Simulation summary

- orthorhombic silver antimony disulfide (AgSbS2) (Pnma): v2-sregTM calculated lowest direct bandgap 1.434 eV [experiment: AgSbS2 (miargyrite, monoclinic, Cc): band gap 1.72 eV (powder, diffuse reflectance spectroscopy)]